Simulation summary

rhombohedral elemental bismuth by PBEsol -> volume per atom 34.4 Å3/atom [experimental value: volume 35.07 Å³/atom (78 K, diffraction)]
NaCl-type barium monotelluride by HSE06 -> length of lattice vector a 7.039 Å [experimental value: a = 6.986 Å (NaCl type)]
tetragonal bismuth(III) oxychloride by PET-MAD, harmonic, on a structure that the potential relaxed and DFT didn't (remark: without LO-TO splitting) -> highest-frequency Γ mode without LO–TO splitting 469 cm⁻¹
molybdenum boron carbide (Mo$_2$BC) (space group Cmcm) by B3LYP -> volume per atom 10.5 Å3/atom
Ca1 N2 Zn2 (space group P-3m1), on the r2SCAN structure by CAM-B3LYP -> computed band-gap energy 4.79 eV [experimental value: band gap 1.9 eV (crystalline Ca1 N2 Zn2, powder, 300 K, optical absorption)]
triiron silicide (Fe$_3$Si) (space group Fm-3m) by PBEsol -> length of lattice vector a 5.528 Å [experimental value: a = 5.64 Å]
V$_2$CAs MAX phase by LDA -> volume per atom 11.3 Å3/atom
magnesium tetraboride (MgB$_4$) (space group Pnma) by r2SCAN+D4 -> length of lattice vector a 5.457 Å, unit cell dimension b 4.368 Å, cell length c 7.385 Å [experimental value: a = 5.464, b = 4.428, c = 7.472 Å (diffraction, on the paper's own axes)]
Na2W2O7 (space group Cmce) by RPBE -> low-frequency dielectric constant 10.1 [experimental value: static permittivity 8.1 (ceramic, microwave frequency)]
3R-LaCuO$_2$ by BEEF-vdW -> length of lattice vector a 3.876 Å, cell length c 17.219 Å [experimental value: a = 3.833, c = 17.092 Å (delafossite)]
rock-salt samarium(II) sulfide, 4f electrons in the valence by r2SCANh -> Sm spin magnetic moment m$_s$ 5.79 μ_B
Dy2S3 (space group Pnma) by optB88-vdW -> length of lattice vector a 7.295 Å, unit cell dimension b 3.880 Å, cell length c 15.170 Å [experimental value: a = 10.624, b = 3.866, c = 10.444 Å (X-ray diffraction, on the paper's own axes)]
spinel mercury thiochromite by PBEsol (remark: without LO-TO splitting) -> highest-frequency Γ mode without LO–TO splitting 377 cm⁻¹
K4 Si23 (space group Pm-3n) by vdW-DF2 -> length of lattice vector a 10.535 Å [experimental value: a = 10.275 Å (clathrate I)]
magnesium dibromide (MgBr$_2$) (space group P-3m1) by optB86b-vdW -> computed smallest direct gap 4.23 eV [experimental value: band gap 8.2 eV]
barium nickel tantalate (Ba$_3$NiTa$_2$O$_9$) (space group P-3m1) by PBEsol -> heat of formation -2.81 eV/atom